First-principles data

r²SCAN run on WRe2C2 (space group P6_3/mmc), (10-12)-oriented surface finished: surface energy per unit area = 3.84 J m-2
r²SCAN run on W2Re3C5 (space group P-6m2) finished: bulk modulus B_0 = 423 GPa
r²SCAN run on V8MoGe (space group P2/m), (301)-oriented surface finished: surface energy per unit area = 2.46 J m-2
r2SCAN+U run on In2CrO3 (space group Pm) finished: cell volume per atom = 14.4 Å³ per atom
r²SCAN run on CuSc3O5 (space group P-6m2) finished: total magnetic moment per atom = 0.00 Bohr magnetons per atom
r²SCAN run on AlB2-type zirconium diboride (space group P6/mmm) finished: bulk modulus B_0 = 243 GPa; vs expt.: bulk modulus = 215 GPa (AlB2 type)
r²SCAN run on GaNbO3 (space group C2/m) finished: computed bandgap = 0.42 eV
r2SCANh run on monoclinic vanadium(III) oxide finished: cell volume per atom = 10.0 Å³ per atom; vs expt.: volume = 10.01 Å³/atom (diffraction)
derived from diffusion Monte Carlo on cohesion (with LDA's fixed nodes) and from the RPA on formation and cohesion (on r2SCAN's orbitals) run on magnesium fluorosilicate (space group R-3) finished: cohesive-energy deficit in the random-phase approximation (RPA) = 0.27 eV per atom
PBEsol+DMFT at 600 K run on Ru3O8 (space group P2_1/c), double counting: following, bands: pbesol, kelvin: 600 finished: DMFT magnetic-ion character of the band-edge states (lesser of the two edge values, 0 if there is no gap or a broad band defines it) = 0.00 %
HSE06 run on La3NiAlSe7 (space group P6_3) finished: computed bandgap = 2.43 eV
r²SCAN run on AlTi2N3 (space group P3m1) finished: total magnetic moment per atom = 0.00 Bohr magnetons per atom
r2SCAN+rVV10 run on As9F (space group P3) finished: total magnetic moment per atom = 0.00 Bohr magnetons per atom
r²SCAN run on Nb3Pd4C3 (space group P3) finished: formation energy per atom = -0.30 eV per atom
r2SCAN+U+rVV10 run on V2WO7 (space group P2_1/c) (remark: the magnetic order is undecided) finished: maximum local magnetic moment = 0.88 μ_B, lowest energy among non-FM spin configurations, referenced to FM = 0.0 meV per magnetic atom
r2SCAN+rVV10 run on Cu3BeTe4 (space group I-42m), (112)-oriented surface finished: surface energy per unit area = 0.48 J m-2